When Hf2 O8 Ti1 Zr1 (space group Amm2, No. 38) is calculated with PBE, the theoretical band gap is 2.76 eV.

As measured, unstrained WS2 (2H, P63/mmc) has a band gap of 1.35 eV. We ran optB88-vdW on 2H-tungsten disulfide (+3% biaxial strain in the (0001) plane) and found that its theoretical band gap is 0.58 eV.

When Pb4 Se1 Te3 (space group R3̄m, No. 166) (+1.5% uniaxial strain along [11-20]) is calculated with HSE06, the theoretical band gap is 1.09 eV.

In experiments on BAs (F-43m), the band gap is 1.8 eV (approximate value). We ran HSE03 on BAs (space group Fmm2) and found that its theoretical band gap is 0.33 eV.